Calculated properties

With PET-MAD-S 1.6 (machine-learned potential), we obtain for Ca2AsCl [P3m1] (+3% equibiaxial strain in (0001), other strain components zero) an energy relative to the unstrained structure of 13.34 meV per atom and a ⟨σ∥⟩ (tension positive) of 2.234 GPa.
Calculations on PbCdSSe [P3m1] (uniaxial [11-20] strain of +0.5%) with r2SCAN yield an average transverse strain of -0.171 %.
Calculations on HfZrO4 [P-4m2] with PBE0 yield a theoretical bandgap of 6.72 eV.
Calculations on NaBiF4 [R-3m] with r2SCAN (remark: doubtful) yield a harmonic mean of the directional hole effective masses of 3.666 m_0.
Calculations on AuGaOTe [R3m] (at 2 GPa) with rSCAN (remark: doubtful) yield an average Fermi velocity of 9.192 10⁵ m/s.
Calculations on Sn3S5Se [P3m1] with LDA (remark: doubtful: it includes the strain energy of another functional's geometry) yield a formation enthalpy of -0.48 eV per atom.
With rSCAN, we obtain for K6CSe [R-3m] (remark: doubtful: it includes the strain energy of another functional's geometry) a formation enthalpy of 0.18 eV per atom.
With LDA, we obtain for AgInAsCl [P3m1] (under biaxial strain of -2% in the (0001) plane) an energy relative to the unstrained structure of 6.022 meV per atom and a ⟨σ∥⟩ (tension positive) of -1.844 GPa.
Calculations on PbSb2O6-type SrSb2O6 (under biaxial strain of -2.4% in the (0001) plane) with PBE0@PBE yield a theoretical minimum direct band gap of 5.851 eV.
With r2SCAN, we obtain for TiNbC2 [P4/mmm] a theoretical density of 6.367 g/cm^3 and a mean NN distance of 2.202 angstrom.
Calculations on a two-dimensional (2D) nanosheet of GaSe with r2SCAN+D3(BJ) yield an electron affinity (EA) of 3.50 eV.
With MACE-MPA-0 (machine-learned potential), we obtain for Pb2TiNbO6 [Amm2] (remark: doubtful: it relaxed to a cell whose proportions differ from the given one's by over 8%; without LO-TO splitting) a top zone-centre optical mode of 716 1/cm.
Calculations on rock-salt LiF with PBEsol yield a Voigt–Reuss–Hill shear modulus of 53.85 GPa, an E_Hill of 130.2 GPa, a C11 of 132.9 GPa, a C12 of 45.44 GPa and a C44 of 61.88 GPa. When it is measured, the shear modulus is 49.1 GPa (298 K, ultrasonic pulse superposition), the Young's modulus is 110 GPa, the C11 is 113.97 GPa (NaCl type, single crystal, 298 K, adiabatic), the C12 is 46 GPa (293 K) and the C44 is 62.8 GPa (NaCl type, single crystal).
Calculations on ScNaZr2O6 [I-42m] with PBEsol yield a formation enthalpy of -3.13 eV per atom.
With r2SCAN, we obtain for wurtzite InAs [P63mc] a wavenumber of the lowest-lying optical phonon at the Brillouin zone centre (negative if imaginary) of 41.87 1/cm.
With PBE+U, we obtain for SrCoC2O6 [C2/m] a maximum site-projected spin moment of 2.750 μB.
With PBE, we obtain for Ni3Cu3Sn2 [R-3m] (at 20 GPa) a length of lattice vector a of 4.100 angstrom, a length of lattice vector c of 20.29 angstrom, a theoretical density of 10.19 g/cm^3, a mean NN distance of 2.504 angstrom, a shortest Sn–X distance (X in the first shell) of 2.500 angstrom and a distance from tin to the furthest atom in its first coordination sphere of 2.932 angstrom.
Calculations on alpha-GeSe [Pnma] with rev-vdW-DF2 yield a length of lattice vector a of 11.07 angstrom, a theoretical density of 5.335 g/cm^3, a mean NN distance of 2.584 angstrom and a shortest distance between germanium and a neighbouring atom of 2.584 angstrom. When it is measured, a = 10.79, b = 3.82, c = 4.38 Å (diffraction, on the paper's own axes) and the density is 5.6 g/cm³.
Calculations on Co2Ni3Si10 [Immm] (under biaxial strain of -2% in the (001) plane) with PBEsol yield a theoretical bandgap of 0.00 eV.
Calculations on SbB5N6 [P3m1] with PBE yield a density of states N(E) averaged over approximately EF ± 0.4 eV of 0.051 states/eV per atom.
With PBEsol, we obtain for LiBiV2O7 [C2] (uniaxial [001] strain of +0.8%) (remark: doubtful) an electron effective mass of 1.98 m_0.
Calculations on B2 ScAg [Pm-3m] with LDA yield a density of states N(E) averaged over approximately EF ± 0.2 eV of 0.877 states/eV per atom and an average Fermi velocity of 4.236 10⁵ m/s.
With SCAN, we obtain for InVP2I2 [P-6m2] a density of states N(E) averaged over approximately EF ± 0.2 eV of 0.393 states/eV per atom.
With PBEsol, we obtain for a sheet of LiBr a theoretical bandgap of 5.31 eV.
Calculations on V2Pt2SSe7 [P3m1] with optB86b-vdW yield a density of states N(E) averaged over approximately EF ± 0.4 eV of 0.516 states/eV per atom, a spin polarisation near the Fermi level of 67.33 % and a maximum site-projected spin moment of 1.398 μB.
Calculations on In3PSb2 [P3m1] with PBE yield a formation enthalpy of -0.12 eV per atom.
Calculations on InGaAlN3 [P3m1] with PET-MAD-S 1.6 (machine-learned potential) yield a Voigt–Reuss–Hill shear modulus of 87.15 GPa, an E_Hill of 224.3 GPa, a C11 of 298.9 GPa, a C12 of 119.3 GPa, a C13 of 98.64 GPa and a C33 of 348.9 GPa.
With PBE, we obtain for PtNiAuZn [F-43m] a volume of 14.5 Å3/atom.
Calculations on a two-dimensional (2D) nanosheet of CrPSe4 (in-plane εxx = εyy = -1.2%) with PBEsol yield a maximum site-projected spin moment of 2.651 μB, an energy relative to the unstrained structure of 2.418 meV per atom and a mean in-plane 2D stress (positive = tensile) of -0.878 N/m.
With PBE, we obtain for Ba2MnReSb4 [I-4m2] (uniaxial [110] strain of +0.75%) an average transverse strain of -0.182 %.
With PET-OMat-S (machine-learned potential), we obtain for TiSiC2 [P63mc] a volume of 11.9 Å3/atom.
Calculations on MnHg2Pb2 [Fmmm] with PBEsol yield a total magnetic moment per atom of 0.52 μB/atom.